According to rVV10, a two-dimensional crystal of TaMoS$_4$ (Pmma) (1 layer thick) has a near-Fermi-level density of states (DOS, window half-width ≈ 0.2 eV) of 0.490 states/eV per atom. According to SevenNet-0 (machine-learned potential), the (100) surface of MoAl4 (I4/m) (6.5 Å film) has a surface energy per unit area of 1.51 J m⁻². According to vdW-DF3-opt1, V$_7$Al (R$\bar{3}$m) has a near-Fermi-level density of states (DOS, window half-width ≈ 0.4 eV) of 1.344 states/eV per atom. According to MS-PBEl, the (100) surface of ThOsSi3 (I4mm) (10.5 Å film) has a near-Fermi-level density of states (DOS, window half-width ≈ 0.2 eV) of 0.391 states/eV per atom. At the r2SCAN+D3(BJ)-ATM level, a chlorine-on-oxygen substitution (Cl$_{O}$) in Sr$_3$GeO (Pnma) (site fraction 1/8) shows a ΔE$_{sub}$ of 3.39 eV. According to optB86b-vdW, a two-dimensional crystal of Pt$_3$PdSe$_8$ (R$\bar{3}$m) (2 monolayers) has an ionization potential of 5.38 eV. According to r2SCAN, MnAuZn$_2$ (I$\bar{4}$m2) has a magnetization M of 1.00 μB per atom. According to WC, Ca$_6$Sc$_2$Cu$_5$Au$_3$ (I4mm) has a near-Fermi-level density of states (DOS, window half-width ≈ 0.4 eV) of 0.684 states/eV per atom. According to HSE12, a film with its surfaces parallel to the (100) planes of MgSnN$_2$ (~9 Å slab cut parallel to the {10-10} planes of the hexagonal parent structure) has a theoretical lowest direct band-gap energy E$_{dir}$ of 1.554 eV. At the HSE06 level, TaSn (P2$_1$3) shows a theoretical band gap of 0.00 eV. According to r2SCANh, LiCuAl$_2$Se$_4$ (I$\bar{4}$2m) has a theoretical band gap of 2.56 eV. At the r2SCAN level, a molybdenum-on-vanadium substitution (Mo$_{V}$) in alpha-Cu$_3$V$_2$O$_8$ (P$\bar{1}$) (site fraction 1/4) shows a theoretical widest gap in the density of states around E$_F$ of 0.533 eV and a theoretical ε(lowest unoccupied) − ε(highest occupied) of 0.000 eV. Experiment gives undoped Cu3V2O8 (P-1) a band gap of 2.18 eV (powder, diffuse reflectance).